| formula | symmetry | case | lab value | theory | remark | formation energy per atom [eV atom⁻¹] |
|---|---|---|---|---|---|---|
| ordered Ga0.75Al0.25As | Pmm2, no. 25 | - | - | DFT-PBE | - | -0.38 |
| ordered Hf0.5Ti0.5Se2 | P-4m2, no. 115 | - | - | DFT-PBE | - | -0.87 |
| BiCa2LiO4 | P4/mmm, no. 123 | - | - | PBE+rVV10L | doubtful: it includes the strain energy of another functional's geometry | -1.80 |
| Ba2O6SnTi | Fm-3m, no. 225 | - | - | DFT-PBEsol | - | -2.77 |
| SiO2 | Pna21 | - | SiO2 (alpha quartz, P3121): formation enthalpy = -910.94 kJ/mol | MACE-MPA-0 (machine-learned potential) | - | -2.98 |
| La2RuAlO6 | Fm-3m | - | - | DFT-PBE | doubtful: it includes the strain energy of another functional's geometry | -2.65 |
| Cd2HgTe6Zn3 | P3m1, no. 156 | P3m1-ordered, unlike-pair fraction 10% | - | MACE-MPA-0 (machine-learned potential) | - | -0.43 |
| MoN3W2 | P3m1, no. 156 | - | - | rVV10+SOC | doubtful: it includes the strain energy of another functional's geometry | -0.14 |
| Ge3P4 | I-43d, no. 220 | - | - | SevenNet-l3i5 (machine-learned potential) | - | 0.16 |
| Ga4P3As | P-4m2 | - | - | DFT-PBE | - | -0.40 |
| C7NbSi6 | R3m, no. 160 | - | - | MACE-MPA-0 (machine-learned potential) | - | -0.18 |
| B2 CoFe | Pm-3m, no. 221 | - | - | DFT-PBEsol | - | -0.03 |
| ordered Mg0.75Zn0.25O | Cmmm, no. 65 | - | - | PBE+D3 | - | -2.46 |
| B2 CoTi | Pm-3m, no. 221 | - | formation enthalpy = -82.6 kJ/mol (298 K, direct synthesis calorimetry) | LAK | doubtful: it includes the strain energy of another functional's geometry | -0.35 |
| MnNi9Si2 | P4/mmm, no. 123 | - | - | DFT-PBE | - | -0.32 |
| NbO4Sb | Pnna, no. 52 | - | - | DFT-PBE | doubtful: it includes the strain energy of another functional's geometry | -2.05 |
| O2Pb3Se | I4/mmm, no. 139 | - | - | vdW-DF-cx | - | -0.72 |
| GaAlN2 | P3m1 | P3m1 order with 17% unlike pairs | - | DFT (LDA) | doubtful: it includes the strain energy of another functional's geometry | -1.28 |
| ordered Zr0.5Ti0.5Si2 | P2/c, no. 13 | - | - | AM05 | doubtful: it includes the strain energy of another functional's geometry | -0.68 |
| MgCu2SnSe4 | C2/m | - | - | DFT-PBEsol | doubtful: it includes the strain energy of another functional's geometry | -0.41 |
| C2Zr3 | P6_3/mmc, no. 194 | - | - | DFT-PBEsol | - | -0.78 |
| Cl12HfWZr2 | R-3m, no. 166 | - | - | DFT-PBEsol | - | -1.47 |
| WMoO6 | P4/mmm | - | - | revTPSS | doubtful: it includes the strain energy of another functional's geometry | -1.84 |
| AlNbO6Ti | P4_2nm, no. 102 | - | - | DFT-PBE | doubtful: it includes the strain energy of another functional's geometry | -2.84 |